DFT results

[hybrid DFT (HSE06)] NaBi(CO3)2 in R32: average volume per atom = 12.9 Å³/atom
[DFT (PBE)] Sn2AsSe in P4/mmm: average volume per atom = 26.1 Å³/atom
[DFT (r2SCAN)] AcRu2Ga2 in I4/mmm, tetragonal: average volume per atom = 19.7 Å³/atom
[DFT (PBE)] CrMnB2 in Pmc21, orthorhombic: average volume per atom = 8.4 Å³/atom
[r2SCAN+rVV10] RbCd2Zn2Sb3 in P4mm, tetragonal: average volume per atom = 28.6 Å³/atom
[r2SCAN+U+rVV10] Co2Cl5 in C2/m: average volume per atom = 20.9 Å³/atom
[DFT (r2SCAN)] Cs3LiSn4 in P-4m2, tetragonal: average volume per atom = 45.8 Å³/atom
[r2SCAN+U] Ni7O8 in Fm-3m, cubic: average volume per atom = 9.5 Å³/atom
[hybrid DFT (HSE06)] Cs2LiPO4 in Cmc21, orthorhombic: average volume per atom = 18.1 Å³/atom
[DFT (PBE)] LuScPdPt in F-43m, cubic: average volume per atom = 19.2 Å³/atom
[DFT (PBE)] SrCu2Al in R-3m, rhombohedral: average volume per atom = 21.6 Å³/atom
[r2SCAN+rVV10] rocksalt CdTe in Fm-3m, cubic: average volume per atom = 27.6 Å³/atom; vs observed: CdTe (F-43m): volume 34.01 Å³/atom (diffraction)
[DFT (PBE)] Zn2PtO4 in Imma, orthorhombic: average volume per atom = 11.6 Å³/atom
[DFT (r2SCAN)] AlMoO4 in C2/m, monoclinic: average volume per atom = 9.8 Å³/atom
[r2SCAN+rVV10] BaZnSe2 in Pnma: average volume per atom = 27.8 Å³/atom
[r2SCAN+rVV10] Li4Ba3Sb4 in Immm: average volume per atom = 28.6 Å³/atom
[r2SCAN+D4] Au4SeS in P-43m: average volume per atom = 26.1 Å³/atom
[HSEsol] LiNbI2Br4 in C2: average volume per atom = 32.5 Å³/atom
[DFT (PBE)] LaBO3 in R-3c, rhombohedral: average volume per atom = 14.2 Å³/atom; vs observed: LaBO3 (Pnma): volume 12.39 Å³/atom (296 K, diffraction)
[r2SCAN+rVV10] CuSc2Se4 in Fd-3m, cubic: average volume per atom = 22.7 Å³/atom
[DFT (PBEsol)] La3Pd4Ge4 in Immm, orthorhombic: average volume per atom = 20.7 Å³/atom
[LAK] LiBeP in P4/nmm, tetragonal: average volume per atom = 13.1 Å³/atom; vs observed: volume 13.15 Å³/atom (diffraction)
[DFT (r2SCAN)] InTa3O9 in P-1, triclinic: average volume per atom = 12.1 Å³/atom
[DFT (r2SCAN)] Mn4Sb3Te in P-6m2, hexagonal: average volume per atom = 22.6 Å³/atom